crystal & space group & system & functional & remark & calculated minimum direct energy gap [eV] & experiment \\
\hline
NaInTe$_2$ & I4/mcm & - & HSEsol & - & 1.54 & - \\
Ba3Tb2P4S16 & Pbcn & on the r2SCAN structure & G₀W₀@HSE06 & 4f levels left out & 4.35 & - \\
BaIn$_2$O$_4$ & P2$_1$/c & on the r2SCAN structure & DD-r2SCANH with spin-orbit coupling & - & 3.61 & band gap = 2.8 eV (monoclinic, powder, diffuse reflectance) \\
β-HfB$_2$O$_5$ & - & - & DFT-LDA & - & 4.55 & - \\